At the evGW0@r2SCAN level, MgZnSSe (space group Pm) shows a calculated direct band gap of 3.816 eV. According to B3LYP, calcium metavanadate (CaV2O6) (space group P-31m) (with the lattice vectors of SrV2O6) has a calculated direct band gap of 3.468 eV. According to GW (G0W0@HSE06), Al3Ga3In2N8 (space group P3m1) has a calculated direct band gap of 2.522 eV. At the vdW-DF3-opt1 level, SnHf4S7Se3 (space group P3m1) (under uniaxial strain of +2.4% in the [11-20] direction, other dimensions fixed) shows a calculated direct band gap of 1.193 eV. At the HSE12s level, Pb3MoO6 (space group C2/m) (-3% biaxial strain in the (001) plane, other dimensions held) shows a calculated direct band gap of 1.945 eV and a median optical excitation energy of 5.640 eV. At the HSE06 hybrid DFT level, bromellite (beryllium oxide) (uniaxial strain ε = -3.6% along [1-100]) shows a calculated direct band gap of 9.687 eV, a harmonic average of the effective mass of holes over crystal directions of 1.037 m₀, a strain energy per atom of 12.13 meV/atom and a uniaxial stress σ (positive in tension) of -15.58 GPa. Experiment gives unstrained BeO (P63mc) a band gap of 10.5 eV. According to evGW0@r2SCAN, CdH12TeO9 (space group R3) has a calculated direct band gap of 7.125 eV. At the HSE06 hybrid DFT level, Bi2Ge2O7 (space group C2/m) shows a calculated direct band gap of 3.172 eV and a median optical excitation energy of 8.217 eV. According to HSE06+D3(BJ), Li2N2C2SO (space group Pm) has a calculated direct band gap of 5.649 eV. According to HSE06 hybrid DFT, Ge4Sn2S3Te3 (space group P3m1) has a calculated direct band gap of 0.770 eV. At the HSE06 hybrid DFT level, Al3GaSe6 (space group Cm) (+3% biaxial strain in the (001) plane, other dimensions held) shows a calculated direct band gap of 3.032 eV, a harmonic average of the effective mass of holes over crystal directions of 0.658 m₀, a strain energy per atom of 9.973 meV/atom and an average in-plane normal stress (+ tensile, − compressive) of 1.888 GPa. According to evGW0@r2SCAN, LiK2Rb3Sb2 (space group R-3m) has a calculated direct band gap of 1.853 eV. At the r2SCAN meta-GGA level, Pb4MgS4Se (space group R3m) shows a calculated direct band gap of 0.870 eV. According to r2SCAN0, chalcopyrite CuAlSe2 (space group I-42d) (-1% uniaxial strain along [001]) (remark: doubtful: the differences between the cells may be largely numerical noise or rounding) has a calculated direct band gap of 3.277 eV. As measured, unstrained CuAlSe2 (chalcopyrite, I-42d) has a band gap of 2.7 eV (direct). According to DFT (PBEsol), PdCaCl4 (space group I4/mcm) has a calculated direct band gap of 0.742 eV. At the HSE06 hybrid DFT level, γ-tellurium dioxide (under uniaxial strain of +2% in the [001] direction, other dimensions fixed) (remark: doubtful: a control may not isolate what it is meant to, or may not be quite as described) shows a calculated direct band gap of 4.632 eV. Experimentally, unstrained TeO2 (alpha-TeO2 (paratellurite), P41212) has a smallest direct gap of 3.79 eV (powder, diffuse reflectance spectroscopy). At the B3PW91 level, AlGa3PAs3 (space group P3m1) (+2% (10-10) biaxial strain) shows a calculated direct band gap of 1.808 eV. At the HSE06 hybrid DFT level, rhombohedral lanthanum aluminate (-1% (10-10) biaxial strain) shows a calculated direct band gap of 5.207 eV, a strain energy per atom of 3.121 meV/atom and an average in-plane normal stress (+ tensile, − compressive) of -4.429 GPa. Measurements on unstrained LaAlO3 (perovskite, R-3c) find a band gap of 5.6 eV. At the PBEsol+D3 level, Al4GaN5 (space group I-4) shows a calculated direct band gap of 3.598 eV. At the evGW0@r2SCAN level, SnMg2Si2O8 (space group C2/m) (with the lattice vectors of Mg2SnGe2O8) shows a calculated direct band gap of 6.056 eV. According to evGW@r2SCAN, VNbO5 (space group P4/nmm) (uniaxial strain ε = +1% along [001]) has a calculated direct band gap of 4.083 eV. At the HSE06 hybrid DFT level, HfRb2ClBr5 (space group I4mm) shows a calculated direct band gap of 4.427 eV. According to r2SCAN meta-GGA, Rb2TeCl4Br2 (space group I4/mmm) (uniaxial strain ε = +1.6% along [110]) has a calculated direct band gap of 2.752 eV. According to r2SCAN meta-GGA, Cd2AgCu3Si2Se8 (space group C2) has a calculated direct band gap of 0.691 eV. At the HSE06 hybrid DFT level, 4H-SnS2 (space group P63mc) shows a calculated direct band gap of 2.397 eV. As measured, SnS2 (CdI2 type, P-3m1) has a smallest direct gap of 2.88 eV (single crystal, forbidden direct transitions, optical absorption). At the r2SCAN+D3(BJ) level, Sn2Ti2S7Se (space group P3m1) shows a calculated direct band gap of 0.328 eV. According to MGGAC, wurtzite-stannite copper zinc silicon sulfide has a calculated direct band gap of 2.148 eV. As measured, it has a smallest direct gap of 3.48 eV (wurtz-stannite, single crystal, E parallel to c, extrapolated to 0 K, piezoreflectance). According to PBEsol+SOC, bismuth oxyfluoride (BiOF) (space group R-3m) has a calculated direct band gap of 2.866 eV. Experimentally, BiOF (matlockite (PbFCl) type, P4/nmm) has a band gap of 3.6 eV. According to DD-r2SCANH, tetragonal SiS2 (space group I-42d) (+3.6% shear strain between [110] and [001]) has a calculated direct band gap of 5.050 eV. According to HSE06 hybrid DFT, MgPb2Sn2S5 (space group R3m) has a calculated direct band gap of 0.587 eV. At the evGW0@PBEsol level, PdNiK4Te4 (space group C2/m) shows a calculated direct band gap of 1.105 eV. At the mBJ level, Ge3As2Sb (space group C2/m) ((001) plane strained biaxially by +3%, remaining dimensions unchanged) shows a calculated direct band gap of 0.577 eV.